With PET-OMAD-S (machine-learned potential), we obtain for Br6CsLiRbRh in P3m1 (biaxial ε∥ = +3%, (11-20) plane) a mean atomic volume of 31.6 Å³ per atom.
Calculations on Al5Ta in Cm with GGA-PBEsol yield a mean atomic volume of 16.1 Å³ per atom.
With revM11, we obtain for Mg4VPAs6 in Cm a calculated Eg^dir of 5.590 eV.
With r2SCAN+SOC, we obtain for NbVPd2 in P4/mmm a calculated bandgap of 0.00 eV.
Calculations on AsBiRb4Sb4 in Fmm2 with PET-MAD-S 1.6 (machine-learned potential) (remark: doubtful: it relaxed to a cell whose proportions differ from the given one's by over 8%) yield a softest optical mode frequency at q = 0 (negative if unstable) of 19.57 cm-1.
With WC, we obtain for zinc blende TeZn (shear strain of +1.5% between the [110] and [001] directions) an energy difference ΔE with respect to the unstrained lattice of 0.636 meV atom⁻¹ and a shear stress τ of 0.482 GPa.
With r²SCAN, we obtain for MgCN2 in R-3m (+1.5% biaxial strain in the (0001) plane) a calculated Eg^dir of 5.091 eV.
Calculations on FRb3Te in Pm-3m (biaxial ε∥ = +2%, (001) plane) with PET-OMAD-S (machine-learned potential) yield an energy difference ΔE with respect to the unstrained lattice of 2.954 meV atom⁻¹ and an average in-plane normal stress (+ tensile, − compressive) of 0.780 GPa.
With WC, we obtain for AgNiP in F-43m a mean atomic volume of 14.7 Å³ per atom.
Calculations on HgZn5Te6 in P3m1 with HSE yield a calculated Eg^dir of 1.353 eV.
With LDA+U, we obtain for O3RbRu in R-3m an average DOS within approximately ±0.4 eV of the Fermi level of 0.368 states/eV per atom.
With DD-RSH-CAM+SOC, we obtain for MgO5Si2 in Cmcm (fixed MgTi2O5 cell) a calculated bandgap of 6.33 eV.
With LDA, we obtain for Ge3S2Se2Sn in R3m a bulk modulus B0 of 53 GPa.
Calculations on HInRbSb in P3m1 with r2SCAN+D3(BJ) yield a hole effective mass (harmonic mean over directions) of 0.160 m0.
With GGA-PBEsol, we obtain for GeSiCSn in Cc (at 10 GPa) (remark: without LO-TO splitting) a maximum zone-center phonon frequency (no LO-TO splitting) of 834 cm-1.
With HSE, we obtain for O8Ta2W in Cm (biaxial ε∥ = +2.25%, (001) plane) (remark: without LO-TO splitting) a maximum zone-center phonon frequency (no LO-TO splitting) of 929 cm-1.
With GGA-PBEsol, we obtain for Mg2SiTe4 in I-42m an ε(0) of 9.2.
Calculations on GaHPRb in P6_3mc (fixed RbAlPH cell) with GGA-PBEsol (remark: without LO-TO splitting) yield a maximum zone-center phonon frequency (no LO-TO splitting) of 1650 cm-1.
Calculations on CdMg2O4Zn in R3m with MACE-MPA-0 (machine-learned potential) yield a bulk modulus B0 of 149 GPa.
With GGA-PBEsol, we obtain for Au3PS4 in P-43m a formation energy of 0.05 eV atom⁻¹.
Calculations on HfTiGe in I4/mmm with MS-PBEl yield a mean atomic volume of 17.5 Å³ per atom.
With WC, we obtain for Pd2Zr in I4/mmm a softest optical mode frequency at q = 0 (negative if unstable) of 129.0 cm-1.
Calculations on Cu5Rh in Cmmm (shear strain of +5.4% between the [100] and [001] directions) with GGA-PBEsol yield an average DOS within approximately ±0.2 eV of the Fermi level of 0.480 states/eV per atom, an energy difference ΔE with respect to the unstrained lattice of 9.929 meV atom⁻¹ and a shear stress τ of 4.877 GPa.
With HSE, we obtain for PSc2 in P4/nmm a mean atomic volume of 18.4 Å³ per atom.
With SevenNet-l3i5 (machine-learned potential), we obtain for 4H-SiC in P63mc a mean atomic volume of 10.5 Å³ per atom. In experiments on SiC (R3m), the volume is 10.36 Å³/atom (diffraction).
With GGA-PBEsol, we obtain for pyrite-type PbO2 in Pa-3 a formation energy of -0.85 eV atom⁻¹. Experimentally, PbO2 (tetragonal, P42/mnm) has a formation enthalpy of -277.4 kJ/mol (298 K).
Calculations on Cd2OTe in I-42d (biaxial ε∥ = -1.5%, (001) plane) with r²SCAN yield an a of 5.710 Å, a c-axis lattice parameter of 11.59 Å, a ρ of 6.480 g cm⁻³, a mean NN distance of 2.370 Å, a d_min(O–first shell) of 2.216 Å and a longest O–X distance (X = first-shell neighbor) of 2.216 Å.
Calculations on B2PtRh in I-4m2 (pressurized to 4.5 GPa) with LDA yield a mean atomic volume of 12.7 Å³ per atom.
Calculations on Pd4AuSn in C2/m (-0.75% uniaxial strain along [001]) with HSE (remark: without LO-TO splitting) yield a maximum zone-center phonon frequency (no LO-TO splitting) of 198 cm-1.
With rSCAN, we obtain for AlGa5P2Sb4 in P3m1 (remark: doubtful: it includes the strain energy of another functional's geometry) a formation energy of -0.26 eV atom⁻¹.
With SevenNet-l3i5 (machine-learned potential), we obtain for Br6InMnV in P312 a softest optical mode frequency at q = 0 (negative if unstable) of 34.07 cm-1.
With HSEsol, we obtain for NV3 in P6_322 a mean atomic volume of 10.9 Å³ per atom.